PtNi (space group R-3m), lattice fixed to that of PtCu | optB88-vdW | density of states within about 0.2 eV of the Fermi level 1.575 states/eV per atom | mean Fermi velocity 3.113 10⁵ m/s | spin polarisation near the Fermi level -69.24 % | largest spin moment on one atom 0.792 μB; vs observed: unstrained Ni0.5Pt0.5 (alloy, Fm-3m): ordered moment 0.28 μB (for Ni, magnetic diffuse neutron scattering)
Mo3TiN4 (space group R-3m), on the lattice of Zr3TiN4 | DFT (PBEsol) | density of states within about 0.2 eV of the Fermi level 0.751 states/eV per atom
Ag2YTe2F (space group Cmmm) | DFT (PBEsol) | density of states within about 0.2 eV of the Fermi level 0.222 states/eV per atom
Ba2TiNbO6 (space group P4/mmm) | DFT (r2SCAN) | density of states within about 0.2 eV of the Fermi level 0.211 states/eV per atom
AlCu (space group P4/mmm), -2.25% uniaxial strain along [110], other dimensions held | DFT (r2SCAN) (remark: doubtful: it relaxed to a cell whose proportions differ from the given one's by over 8%) | density of states within about 0.2 eV of the Fermi level 0.270 states/eV per atom | mean Fermi velocity 9.329 10⁵ m/s | energy relative to the unstrained cell 5.569 meV/atom | uniaxial stress, positive in tension -6.055 GPa
Ga₂AlSbN₂As₂ (space group P3m1) | RPBE+D3 | density of states within about 0.2 eV of the Fermi level 0.210 states/eV per atom
CePt₂Si₂ (space group P4/nmm) | DFT (PBE) (remark: doubtful) | density of states within about 0.2 eV of the Fermi level 1.090 states/eV per atom
Ba₂TiVS₆ (space group P-3m1), biaxial ε_∥ = +2.25%, (0001) plane | optB88-vdW (remark: doubtful) | density of states within about 0.2 eV of the Fermi level 0.294 states/eV per atom
InAgTe2 (space group P-421m), +4.5% biaxial strain in the (100) plane | DFT (PBE) (remark: doubtful) | density of states within about 0.2 eV of the Fermi level 0.323 states/eV per atom
MoTaW₂ (space group P4/mmm), lattice fixed to that of TiTaW₂ | DFT (PBEsol) | density of states within about 0.2 eV of the Fermi level 0.379 states/eV per atom | mean Fermi velocity 7.850 10⁵ m/s | Drude plasma energy (mean over directions) 6.949 eV | Drude plasma energy (in the basal plane) 6.903 eV | Drude plasma energy (along c) 7.038 eV | resistivity times mean free path, ρλ (mean over directions) 9.933 10⁻¹⁶ Ω m²
PdTaNbSe₆, two-dimensional (2D) nanosheet, lattice fixed to that of PdTaNbS₆ | DFT (r2SCAN) (remark: doubtful) | density of states within about 0.2 eV of the Fermi level 0.170 states/eV per atom
Pb₂ZrNbO₆ (space group Pmm2) | DFT (PBEsol) | density of states within about 0.2 eV of the Fermi level 0.293 states/eV per atom
RuCu₂Al (space group R-3m), lattice fixed to that of AgCu₂Al | PW91 | density of states within about 0.2 eV of the Fermi level 0.674 states/eV per atom
Ta₂Ir (space group I4/mcm) | WC | density of states within about 0.2 eV of the Fermi level 0.851 states/eV per atom
TaWMoN3 (space group R3), +4.5% biaxial strain in the (0001) plane | DFT-LDA (remark: doubtful: the average over energy may be far from the value at the Fermi level itself, and can even change the other way) | density of states within about 0.2 eV of the Fermi level 0.533 states/eV per atom
CaCu5 (space group P6/mmm), +0.5% biaxial strain in the (0001) plane | DFT (PBEsol) | density of states within about 0.2 eV of the Fermi level 0.430 states/eV per atom | mean in-plane stress, positive in tension 0.652 GPa